How well do first-principles methods describe Re7B3 (P63mc)?

Density: calculated: r2SCAN 18.63 g/cm³; PBE 18.33 g/cm³; PBEsol 18.78 g/cm³ | expt.: 18.629 g/cm³ (X-ray); 18.63 g/cm³ (hexagonal, theoretical density)
Debye temperature: calculated: r2SCAN 421 K | expt.: 359 K (hexagonal non-centrosymmetric P63mc, calorimetric, low-temperature specific heat)
Band gap: calculated: PBE 0.00 eV; r2SCAN 0.00 eV; PBEsol 0.00 eV | expt.: 0 eV (a metal, no gap)